When Ba₂C₃ in C2/m is calculated with a learned potential, on a structure that the potential relaxed and DFT didn't, the volume of the MLFF-optimized structure without DFT optimization is 20.17 Å^3/atom, the ΔE_f with both energy and relaxation from an ML potential instead of DFT is -0.097 eV/atom and the energy relative to competing phases from a machine-learning potential, on a geometry optimized with the potential but not with DFT is 40 meV atom⁻¹.
We ran a learned potential, on a structure that the potential relaxed and DFT didn't on LaNiC in P4₂/mmc and found that its volume of the MLFF-optimized structure without DFT optimization is 17.32 Å^3/atom, its ΔE_f with both energy and relaxation from an ML potential instead of DFT is -0.277 eV/atom and its energy relative to competing phases from a machine-learning potential, on a geometry optimized with the potential but not with DFT is 47 meV atom⁻¹.
When PtSbTe3 in R3m is calculated with a learned potential, on a structure that the potential relaxed and DFT didn't, the volume of the MLFF-optimized structure without DFT optimization is 26.47 Å^3/atom, the ΔE_f with both energy and relaxation from an ML potential instead of DFT is -0.191 eV/atom and the energy relative to competing phases from a machine-learning potential, on a geometry optimized with the potential but not with DFT is 118 meV atom⁻¹.
We ran a learned potential, on a structure that the potential relaxed and DFT didn't on Mo₂CuIn₈ in P4/mmm and found that its volume of the MLFF-optimized structure without DFT optimization is 23.10 Å^3/atom, its ΔE_f with both energy and relaxation from an ML potential instead of DFT is -0.004 eV/atom and its energy relative to competing phases from a machine-learning potential, on a geometry optimized with the potential but not with DFT is 9 meV atom⁻¹.
We ran a learned potential, on a structure that the potential relaxed and DFT didn't on Ge₂Sb₃Te₄ in P-3m1 and found that its volume of the MLFF-optimized structure without DFT optimization is 28.16 Å^3/atom, its ΔE_f with both energy and relaxation from an ML potential instead of DFT is -0.016 eV/atom and its energy relative to competing phases from a machine-learning potential, on a geometry optimized with the potential but not with DFT is 78 meV atom⁻¹.
We ran a learned potential, on a structure that the potential relaxed and DFT didn't on Ni₉In₇Ga₂ in P6/mmm and found that its volume of the MLFF-optimized structure without DFT optimization is 16.36 Å^3/atom, its ΔE_f with both energy and relaxation from an ML potential instead of DFT is -0.262 eV/atom and its energy relative to competing phases from a machine-learning potential, on a geometry optimized with the potential but not with DFT is 42 meV atom⁻¹.
When Bi₂Hg₂TaO₄F₄ in P2₁/c is calculated with a learned potential, on a structure that the potential relaxed and DFT didn't, the volume of the MLFF-optimized structure without DFT optimization is 14.78 Å^3/atom, the ΔE_f with both energy and relaxation from an ML potential instead of DFT is -1.968 eV/atom and the energy relative to competing phases from a machine-learning potential, on a geometry optimized with the potential but not with DFT is 63 meV atom⁻¹.
We ran a learned potential, on a structure that the potential relaxed and DFT didn't on GaSi₂ in Pmma and found that its volume of the MLFF-optimized structure without DFT optimization is 19.35 Å^3/atom, its ΔE_f with both energy and relaxation from an ML potential instead of DFT is 0.136 eV/atom and its energy relative to competing phases from a machine-learning potential, on a geometry optimized with the potential but not with DFT is 136 meV atom⁻¹.
When Mg₂Cu₃Be in R-3m is calculated with a learned potential, on a structure that the potential relaxed and DFT didn't, the volume of the MLFF-optimized structure without DFT optimization is 13.40 Å^3/atom, the ΔE_f with both energy and relaxation from an ML potential instead of DFT is -0.100 eV/atom and the energy relative to competing phases from a machine-learning potential, on a geometry optimized with the potential but not with DFT is 2 meV atom⁻¹.
In experiments on In3S4 (Fd-3m), the volume is 22.02 Å³/atom (diffraction). When In₃S₄ in Pm-3m is calculated with a learned potential, on a structure that the potential relaxed and DFT didn't, the volume of the MLFF-optimized structure without DFT optimization is 21.31 Å^3/atom, the ΔE_f with both energy and relaxation from an ML potential instead of DFT is -0.485 eV/atom and the energy relative to competing phases from a machine-learning potential, on a geometry optimized with the potential but not with DFT is 248 meV atom⁻¹.
When LiSrN₂ in Amm2 is calculated with a learned potential, on a structure that the potential relaxed and DFT didn't, the volume of the MLFF-optimized structure without DFT optimization is 13.01 Å^3/atom, the ΔE_f with both energy and relaxation from an ML potential instead of DFT is -0.320 eV/atom and the energy relative to competing phases from a machine-learning potential, on a geometry optimized with the potential but not with DFT is 163 meV atom⁻¹.
We ran a learned potential, on a structure that the potential relaxed and DFT didn't on Nb2RuZn3 in P63/mmc and found that its volume of the MLFF-optimized structure without DFT optimization is 14.95 Å^3/atom, its ΔE_f with both energy and relaxation from an ML potential instead of DFT is -0.125 eV/atom and its energy relative to competing phases from a machine-learning potential, on a geometry optimized with the potential but not with DFT is 111 meV atom⁻¹.
When Nd₆Bi₂O₇ in Pccm is calculated with a learned potential, on a structure that the potential relaxed and DFT didn't, the volume of the MLFF-optimized structure without DFT optimization is 20.00 Å^3/atom, the ΔE_f with both energy and relaxation from an ML potential instead of DFT is -3.127 eV/atom and the energy relative to competing phases from a machine-learning potential, on a geometry optimized with the potential but not with DFT is 52 meV atom⁻¹.
We ran a learned potential, on a structure that the potential relaxed and DFT didn't on MoRe₃B₄ in Imm2 and found that its volume of the MLFF-optimized structure without DFT optimization is 10.03 Å^3/atom, its ΔE_f with both energy and relaxation from an ML potential instead of DFT is -0.153 eV/atom and its energy relative to competing phases from a machine-learning potential, on a geometry optimized with the potential but not with DFT is 208 meV atom⁻¹.
We ran a learned potential, on a structure that the potential relaxed and DFT didn't on Bi₂SF₄ in R-3m and found that its volume of the MLFF-optimized structure without DFT optimization is 17.83 Å^3/atom, its ΔE_f with both energy and relaxation from an ML potential instead of DFT is -1.676 eV/atom and its energy relative to competing phases from a machine-learning potential, on a geometry optimized with the potential but not with DFT is 207 meV atom⁻¹.
When MgAl₂As₂Te₂S₂ in R-3m is calculated with a learned potential, on a structure that the potential relaxed and DFT didn't, the volume of the MLFF-optimized structure without DFT optimization is 24.84 Å^3/atom, the ΔE_f with both energy and relaxation from an ML potential instead of DFT is -0.800 eV/atom and the energy relative to competing phases from a machine-learning potential, on a geometry optimized with the potential but not with DFT is 58 meV atom⁻¹.